Computed values

At the rSCAN level, Sr2MgGe2O7 in P-421m (remark: doubtful) shows a hole effective mass (harmonic mean over directions) of 6.331 m₀.

According to PET-OMat-S (machine-learned potential), CuAu-ordered InAlAs2 in P-4m2 has a volume per atom of 26.4 Å3/atom.

At the PBE level, rock-salt TiC in Fm-3m shows a bulk modulus B0 of 254 GPa. When TiC (Fm-3m) is measured, the bulk modulus is 242 GPa (NaCl structure, from elastic constants).

According to HSE06, SiSe2 in P6_3/mmc, No. 194 has a computed bandgap of 0.00 eV. Experiment gives SiSe2 (phase not stated) a band gap of 2.4 eV.

At the PBEsol level, Cd2Zn6S7Se in Cm, No. 8 (ε_biax = +1.5% in the (010) plane) shows a me* of 0.14 m₀.

According to PBEsol+D3(BJ), KMgSb in P4/nmm has a volume per atom of 29.4 Å3/atom. Experiment gives KMgSb (P4/nmm) a volume of 31.65 Å³/atom (diffraction).

According to PET-OMat-S (machine-learned potential), SnSi3C2Ge2 in Cm (+1% biaxial strain in the (001) plane) has a volume per atom of 17.0 Å3/atom.

At the GW (G0W0@PBE) level, rock-salt AgCl in Fm-3m (+4.5% shear strain between [001] and [110]) shows a computed bandgap of 2.08 eV. In experiments on unstrained AgCl (Fm-3m), the band gap is 3.2 eV (indirect).

According to r2SCAN+D3(BJ), ordered In0.5Ga0.5S in P4/mmm, No. 123 has a D(E) averaged from about 0.2 eV below to about 0.2 eV above EF of 0.334 states/eV per atom.

At the PBE level, tetragonal spinel LiZnNbO4 shows a mass density of 4.759 g cm⁻³, a nearest-neighbor distance averaged over all atoms of 1.934 Å, a cell length a of 6.094 Å, a lattice constant c of 8.616 Å and an average distance from the Zn site to its 6 nearest neighbors of 2.131 Å. As measured, it has a = 6.082 Å (tetragonally distorted spinel).

According to PBEsol, ordered Ge0.2Si0.8C in P3m1, No. 156 has a me* of 0.34 m₀.

According to PBE, Na3Fe3PdO8 in R-3m, No. 166 (remark: not the ground state; doubtful: the cells may be in different spin or electronic states, so their differences needn't come from the stated change) has a maximum spin magnetic moment on a single atom of 4.060 μ_B.

At the PBEsol level, Al2ZrO5 in Cmcm, No. 63 (ε_biax = +3% in the (001) plane) (remark: doubtful) shows a me* of 4.02 m₀.

At the PBE level, B2 RuAl in Pm-3m (+2.4% uniaxial strain along [110], other dimensions held) shows a nearest-neighbor distance averaged over all atoms of 2.601 Å, a shortest Ru–X distance (X in the first shell) of 2.601 Å and a largest Ru–ligand distance in the first coordination shell of 2.643 Å.

At the PBE level, Ta2WCN2 in Amm2, No. 38 (+1.5% [010] uniaxial strain) shows a cell length a of 2.898 Å, a unit cell dimension b of 9.324 Å, a lattice constant c of 5.156 Å, a mass density of 13.96 g cm⁻³, a nearest-neighbor distance averaged over all atoms of 2.074 Å and a shortest Ta–X distance (X in the first shell) of 2.179 Å.

According to PBE, Ruddlesden–Popper K2NiF4 (+4.5% shear deformation between [100] and [001]) has a nearest-neighbor distance averaged over all atoms of 2.213 Å, a shortest Ni–X distance (X in the first shell) of 2.024 Å and a largest Ni–ligand distance in the first coordination shell of 2.033 Å.